{"compound": "SnBi", "space_group": "#225", "method": "optB86b-vdW", "density of states within about 0.2 eV of the Fermi level [states/eV per atom]": 0.591, "shear modulus (Hill average) [GPa]": 22.71, "Young's modulus (Hill average) [GPa]": 59.18, "elastic constant C11 [GPa]": 122.6, "elastic constant C12 [GPa]": 13.76, "elastic constant C44 [GPa]": 11.48}
{"compound": "Hf2W2AlC3", "space_group": "P-3m1", "system": "+3% biaxial strain in the (0001) plane, other dimensions held", "method": "r2SCAN meta-GGA", "mean distance to the nearest neighbour [Å]": 2.310, "shortest distance from C to its first shell of neighbours [Å]": 2.131, "longest distance from C to its first shell of neighbours [Å]": 2.388}
{"compound": "V2MnRu", "space_group": "#123", "method": "SevenNet-l3i5 (machine-learned potential)", "elastic constant C44 [GPa]": 66.11, "Poisson's ratio (Hill average)": 0.387, "longitudinal speed of sound in a polycrystal [km/s]": 6.960, "transverse speed of sound in a polycrystal [km/s]": 2.983, "elastic Debye temperature [K]": 428.2}
{"compound": "SrHfP2", "space_group": "#166", "method": "DFT (PBEsol)", "lowest optical phonon at the zone centre (negative if imaginary) [cm⁻¹]": 107.5}
{"compound": "CaLu2ZrCu4", "space_group": "#166", "system": "under uniaxial strain of -0.75% in the [0001] direction", "method": "MACE-MPA-0 (machine-learned potential)", "volume [Å³ per atom]": 19.7}
{"compound": "LaIrSi3", "space_group": "#107", "system": "biaxial ε_∥ = -1%, (001) plane", "measured": "unstrained LaIrSi3 (I4mm): volume 18.04 Å³/atom (diffraction)", "method": "r2SCAN meta-GGA", "volume [Å³ per atom]": 17.9}
{"compound": "Li2GaAlO4", "space_group": "#164", "method": "DFT (PBEsol)", "mean electron effective mass [electron masses]": 0.39}
{"compound": "SbNbCSn", "space_group": "P3m1", "system": "at 0.5 GPa", "method": "r2SCAN+rVV10", "mean Fermi velocity [10⁵ m/s]": 4.031}
{"compound": "Al3Bi3N8", "space_group": "#174", "system": "15 GPa", "method": "DFT-LDA", "volume [Å³ per atom]": 12.7}
{"compound": "PtPdNi2Ge4", "space_group": "Pm", "method": "DFT (PBEsol)", "formation energy [eV per atom]": -0.44}
{"compound": "MoPI", "space_group": "#187", "method": "rev-vdW-DF2", "volume [Å³ per atom]": 24.3}
{"compound": "GeSi3", "space_group": "#160", "system": "0.5 GPa", "method": "HSE06@PBE", "theoretical smallest direct gap [eV]": 1.682}
{"compound": "K2MgO2", "space_group": "#71", "system": "lattice fixed to that of K2PdO2", "method": "DFT (PBEsol)", "remark": "doubtful", "static dielectric constant": 7.3}
{"compound": "GaInAsSb", "space_group": "#25", "system": "[100]–[010] shear strain: +6.75%", "method": "vdW-DF-C09", "energy relative to the unstrained cell [meV/atom]": 7.250, "shear stress [GPa]": 1.198}
{"compound": "HfTiS2Se2", "system": "sheet, +0.8% uniaxial strain along a shortest lattice vector", "method": "PET-OMat-S (machine-learned potential)", "energy relative to the unstrained cell [meV/atom]": 0.456, "uniaxial stress, positive in tension [N/m]": 0.504}
{"compound": "Ti3Co3GeSi2", "space_group": "P-62m", "system": "+1.6% biaxial strain in the (0001) plane", "method": "MACE-MPA-0 (machine-learned potential)", "energy relative to the unstrained cell [meV/atom]": 3.328, "mean in-plane stress, positive in tension [GPa]": 2.381}